Simulation summary

* TiSiC2 (R3m): PET-OMat-S (machine-learned potential) Hill shear modulus 67.74 GPa, isotropic Young's modulus in the Voigt–Reuss–Hill (VRH) scheme 179.7 GPa, elastic stiffness coefficient c11 316.5 GPa, elastic stiffness coefficient c12 100.3 GPa, elastic stiffness coefficient c13 92.59 GPa, elastic stiffness coefficient c33 346.9 GPa
* Al1 Nb1 O6 Pb2 (P4/mmm), (100) plane strained biaxially by +2%: PET-OMAD-S (machine-learned potential) E(ε) − E(0) 9.719 meV/atom, average of the two in-plane principal stresses (tension taken as positive) 6.157 GPa
* N5 Ta4 W1 (P-6m2), +2% uniaxial strain parallel to [0001]: PET-OMat-S (machine-learned potential) E(ε) − E(0) 7.833 meV/atom, uniaxial stress (+ tensile, − compressive) 11.17 GPa
* ordered PbS0.5Se0.5, atomically thin sheet, +2% in-plane uniaxial strain perpendicular to the shortest lattice vector, other dimensions fixed: HSE06@PBE (remark: doubtful) E_vac − E_CBM 2.9 eV
* CrTiSiN (R3m), +2% biaxial strain in the (0001) plane: PBEsol total magnetic moment per atom 0.2 μ_B/atom
* ordered Ni3Ga0.5Al0.5 (P4/mmm), (001) plane strained biaxially by +3%: PBEsol (001) out-of-plane strain -4.058 %
* C1 Mo2 N3 Ru2 (P3m1), under an applied pressure of 8 GPa: r2SCAN D(E) averaged from about 0.2 eV below to about 0.2 eV above EF 0.786 states/eV per atom
* Ge4S4Te3Se, sheet: PBEsol D(E) averaged from about 0.2 eV below to about 0.2 eV above EF 0.471 states/eV per atom
* Ca1 Mg4 Nd1 (F-43m): MACE-MPA-0 (machine-learned potential) (remark: not the ground state) lowest zone-centre optic mode frequency (negative when imaginary) 91.41 cm⁻¹
* ordered Hf0.5Ti0.5IrSi2 (Pm): PET-MAD-S 1.6 (machine-learned potential) volume per atom 15 Å^3/atom
* As1 Cl1 In1 Tl1 (Fmmm): LDA volume per atom 26 Å^3/atom
* ordered Mg0.5Cd0.25Zn0.25O (Amm2): MACE-MPA-0 (machine-learned potential) ΔHf -2.0 eV per atom
* ottemannite tin sesquisulfide: LDA (remark: doubtful) CBM effective mass 0.51 m_0
* BaS2 (barium disulfide) (C2/c): PBEsol (remark: without LO-TO splitting) maximum zone-center phonon frequency (no LO-TO splitting) 453 cm⁻¹ [lab value: BaS2 (C2/c): highest zone-centre phonon 474 cm⁻¹ (nanostructure, Raman)]
* Hg1 I4 Na2 (I-4), with the lattice vectors of Ag2HgI4: r2SCAN calculated lowest direct bandgap 2.589 eV
* ordered Ba0.5Sr0.5O2 (I422): MACE-MPA-0 (machine-learned potential) (remark: without LO-TO splitting) maximum zone-center phonon frequency (no LO-TO splitting) 804 cm⁻¹